crystal, symmetry, case, method, remark, result, experimental value
hexagonal GaTe, -, "nanosheet, 2-layer stack", PBE+D3(BJ), -, IP 4.89 eV, GaTe (C2/m): ionisation energy 4.95 eV
rock-salt AlAs (001), -, film thickness 15.8 Å, DFT-PBEsol, -, surface energy σ 0.51 J/m^2, -
HfZrO4, I41/a, "neutral Zr interstitial, 24-atom cell", WC, -, theoretical largest Eg near the Fermi energy 2.360 eV; theoretical electronic gap between occupied and empty levels 0.802 eV, -
monoclinic nickel gallium antimonide Ni3Ga2Sb2 (110), C2/m, film thickness 3.6 Å, DFT (LDA), -, work function φ 4.56 eV, -
KLiHfN2, Pmm2, "neutral Li vacancy, 30-atom cell", DFT-PBE, -, mean radial displacement of the defect's first coordination shell (positive outward) 0.105 angstrom; maximum displacement of a host atom from its unrelaxed position 0.112 angstrom, -
MoPt2-type VNi2 (010), -, film thickness 8.9 Å, DFT (r2SCAN), -, work function φ 4.54 eV, -
InLiO, P4/mmm, "neutral O vacancy, 24-atom cell", revTPSS, -, density of electronic states g(E) within roughly 0.4 eV on either side of the Fermi level 0.173 states/eV per atom, -
rhombohedral ordered PbS0.5Se0.5, R-3m, "substitutional bismuth on the lead site, +1.5% equibiaxial strain in (0001) ∥ cubic {111}, replacing 1 in every 14", DFT-PBEsol, doubtful, length of lattice vector c 20.48 angstrom; per-atom volume change ΔV/V0 -0.456 %, -
Sr2CaHg3, P-3m1, -, DFT-PBEsol, -, formation energy per atom -0.59 eV atom⁻¹, -
matlockite (PbFCl), -, "(100) surface, film thickness 4.1 Å", RPBE, -, IP 7.02 eV, -
monoclinic ordered Ga0.375Al0.625As, Cm, -, PBE+D3, -, CBM effective mass 0.09 mₑ, -
trigonal ordered Sn0.25Ge0.75 (11-20), P3m1, H-terminated 8.3 Å slab, DFT-PBE, -, electron affinity χ 3.47 eV, -
orthorhombic Au3In intermetallic, Pmmn, "(100) surface, film thickness 4.7 Å", PET-MAD-S 1.6 (machine-learned potential), -, surface energy σ 0.70 J/m^2, -
CoB, Cmcm, -, DFT-PBEsol, -, mean atomic volume 7.6 Å^3/atom, CoB (Pnma): volume 7.86 Å³/atom (diffraction)
GaP, R-3m, under +0.75% of biaxial strain in the (0001) plane, PBE0@PBE, -, theoretical largest Eg near the Fermi energy 2.090 eV; theoretical electronic gap between occupied and empty levels 2.090 eV, "unstrained GaP (phase not stated): band gap 2.34 eV (indirect, valence band top at zone centre to X)"
perovskite YCrO3 (100), -, film thickness 5.6 Å, MACE-MPA-0 (machine-learned potential), not the ground state, surface energy σ 1.39 J/m^2, -
fluorite-type AuAl2 (111), -, film thickness 3.5 Å, DFT-PBEsol, "doubtful: the k-mesh, or the interpolation on it, may be too coarse", work function φ 4.13 eV, -
tetragonal Fe2CoAl intermetallic, P4/mmm, -, DFT-PBEsol, -, mean atomic volume 11.3 Å^3/atom, -
monoclinic ordered Bi2Se2.5Te0.5, C2/m, "nanosheet, 2-layer stack", HSE06@PBE, -, electron affinity χ 4.85 eV, -
tetragonal NiCu2 intermetallic, I4/mmm, "(001) surface, film thickness 5.3 Å", DFT-PBEsol, -, surface energy σ 1.83 J/m^2, -
tetragonal gallium aluminum antimonide Ga2AlSb3, I-4m2, "neutral missing antimony atom (next to 4 Ga), (001) biaxial strain ε = -1%, 30-atom cell, relative to the pure elements", DFT (r2SCAN), doubtful: it includes the strain energy of another functional's geometry, energy of formation 3.38 eV, -
Si4C3Sn, Cm, -, GFN1-xTB (tight binding), -, density of electronic states g(E) within roughly 0.4 eV on either side of the Fermi level 0.119 states/eV per atom, -
rhombohedral hafnium zirconium titanium sulfide HfZrTiS6, R3, "nanosheet, 1-layer slab", DFT (LDA), -, CBM effective mass 0.52 mₑ, -
orthorhombic ordered Mg0.25Cd0.75O (010), Amm2, film thickness 4.3 Å, DFT-PBEsol, -, work function φ 5.37 eV, -
orthorhombic hafnium zirconium titanium oxide HfZrTi2O8, C222, -, hybrid DFT (HSE06), -, theoretical band-gap energy 3.69 eV, -
Nb3Mo4, C2/m, "(110) surface, 8.7 Å film", DFT-PBEsol, -, density of electronic states g(E) within roughly 0.2 eV on either side of the Fermi level 0.801 states/eV per atom, -
RhPt, R-3m, "(10-10) surface, 5.5 Å film", DFT-PBE, -, density of electronic states g(E) within roughly 0.2 eV on either side of the Fermi level 1.975 states/eV per atom, -
tetragonal InBi intermetallic, P4/nmm, "(001) surface, film thickness 15.0 Å", MACE-MPA-0 (machine-learned potential), -, surface energy σ 0.13 J/m^2, -
brucite (H2MgO2), -, "nanosheet, 2-layer stack", r²SCAN+rVV10, -, IP 4.74 eV, -
cubic holmium scandium nitride Ho3ScN4, Pm-3m, "neutral missing nitrogen atom (next to 6 Ho), 32 atoms per supercell", DFT (r2SCAN), not the ground state, theoretical electronic gap between occupied and empty levels 0.000 eV, -
tetragonal cadmium lead oxide CdPbO2, P4mm, "nanosheet, 4-layer stack", rev-vdW-DF2, doubtful, IP 3.56 eV, -
monoclinic ordered Ge0.5Si0.5O2 (100), P2_1, film thickness 13.2 Å, PET-OMAD-S+D3(BJ) (machine-learned potential), -, surface energy σ 1.50 J/m^2, -